DFT results

| compound | space group | observed | functional | result |
|---|---|---|---|---|
| Eu₄NiRe₂O₁₂ | R3m, No. 160 | - | r2SCAN+U | magnetic moment at the Ni site 1.65 Bohr magnetons |
| Y₂ScCu | P4mm, No. 99 | - | DFT-r2SCAN | magnetic moment at the Sc site 0.27 Bohr magnetons |
| CrV₃S₆ | P6₃22, No. 182 | - | DFT-r2SCAN | magnetic moment at the Cr site 2.77 Bohr magnetons |
| V₃Mn₄Ga | Pmmm, No. 47 | - | DFT-r2SCAN | magnetic moment at the Ga site -0.10 Bohr magnetons |
| K₄Np₃MoO₁₂ | C2/m, No. 12 | - | r2SCAN+U | magnetic moment at the Mo site 1.74 Bohr magnetons |
| LaRh₂IrB | P4/mmm, No. 123 | - | DFT-r2SCAN | magnetic moment at the Rh site 0.18 Bohr magnetons; magnetic moment at the Ir site 0.09 Bohr magnetons |
| CrIrI6 | C2 | - | r2SCAN+U+rVV10 | magnetic moment at the Cr site 3.16 Bohr magnetons |
| CePuO₄ | R3̄m, No. 166 | - | DFT-r2SCAN | magnetic moment at the Ce site 0.07 Bohr magnetons; magnetic moment at the Pu site 3.62 Bohr magnetons |
| Sc₂V₄Ga₃C₃ | C2/c, No. 15 | - | DFT-r2SCAN | magnetic moment at the Sc site 0.05 Bohr magnetons |
| Mg5NiCu4 | P4/mmm | - | DFT-r2SCAN | magnetic moment at the Ni site 0.31 Bohr magnetons |
| Hf5NbMn6 | Immm | - | DFT-r2SCAN | magnetic moment at the Nb site -1.00 Bohr magnetons |
| Ni₂Mn₃Fe(PO₄)₆ | P1, No. 1 | - | r2SCAN+U | magnetic moment at the Fe site 4.00 Bohr magnetons |
| manganese aluminum | Pnma, No. 62 | MnAl (τ, P4/mmm): ordered moment = 1.94 μB (for Mn) | DFT-r2SCAN | magnetic moment at the Mn site 3.23 Bohr magnetons; magnetic moment at the Al site -0.12 Bohr magnetons |
| RbTi₂Cl₆ | C2/m, No. 12 | - | r2SCAN+U+rVV10 | magnetic moment at the Ti site 1.20 Bohr magnetons |
| EuThF6 | Cmme | - | DFT-r2SCAN | magnetic moment at the Eu site 6.77 Bohr magnetons |
| alpha-cobalt dicyanamide | - | ordered moment = 2.67 μB (for Co, neutron powder diffraction) | DFT-r2SCAN | magnetic moment at the Co site 2.56 Bohr magnetons |